First-principles data

rhombohedral Al$_2$GaInO$_6$ in R3, biaxial ε$_∥$ = -2%, (10$\bar{1}$0) plane | MACE-MPA-0 (machine-learned potential) | mean atomic volume 9.8 Å³ per atom
tetragonal YInSiMoS$_8$ in I$\bar{4}$m2 | LDA | mean atomic volume 23.0 Å³ per atom
NbMoN2 in P-3m1, -4.5% uniaxial strain along [0001] | PET-OMAD-S (machine-learned potential) | mean atomic volume 10.0 Å³ per atom
Mg2Pb in Fm-3m, +1.5% biaxial strain in the (001) plane | r²SCAN | mean atomic volume 27.0 Å³ per atom [experimental value: unstrained Mg2Pb (Fm-3m): volume = 26.38 Å³/atom (293 K, diffraction)]
BaSrHf2O6 in P4/mmm, at 9 GPa | PBE | mean atomic volume 13.8 Å³ per atom
rock salt zirconium carbide in Fm$\bar{3}$m | PBEsol | mean atomic volume 12.7 Å³ per atom [experimental value: volume = 12.98 Å³/atom (298 K, diffraction)]
Pd3Ag in I4/mmm | PBE | mean atomic volume 16.0 Å³ per atom
Tl2SnCl6 in Fm-3m, +1.6% biaxial strain in the (110) plane | PBE | mean atomic volume 30.8 Å³ per atom [experimental value: unstrained Tl2SnCl6 (Fm-3m): volume = 27.53 Å³/atom (diffraction)]
In2Al3NP4 in Cm, -2% biaxial strain in the (010) plane | MACE-MPA-0 (machine-learned potential) | mean atomic volume 19.6 Å³ per atom
orthorhombic PbRb$_2$O$_3$ in Cmcm, [100] axis strained uniaxially by -0.8% | PBE+D3 | mean atomic volume 21.0 Å³ per atom [experimental value: unstrained PbRb2O3 (Cmc21): volume = 20.34 Å³/atom (diffraction)]
hexagonal ordered PtSb$_{0.5}$As$_{0.5}$ in P$\bar{6}$m2 | SevenNet-0 (machine-learned potential) | mean atomic volume 19.9 Å³ per atom
monoclinic ordered Cd$_{0.75}$Zn$_{0.25}$Se in Pm, at p = 8 GPa | r²SCAN | mean atomic volume 24.2 Å³ per atom
rhombohedral HfVCN in R3m, biaxial ε$_∥$ = -1.5%, (0001) plane | r²SCAN | mean atomic volume 10.2 Å³ per atom
HfTi5N6 in C2/m | GFN1-xTB (tight binding) | mean atomic volume 9.3 Å³ per atom
monoclinic ordered W$_{0.875}$Mo$_{0.125}$ in C2/m, biaxial ε$_∥$ = +1.5%, (001) plane | PET-OMAD-S (machine-learned potential) | mean atomic volume 15.9 Å³ per atom
Al2Ge2O5 in P-3m1 | rVV10 | mean atomic volume 11.4 Å³ per atom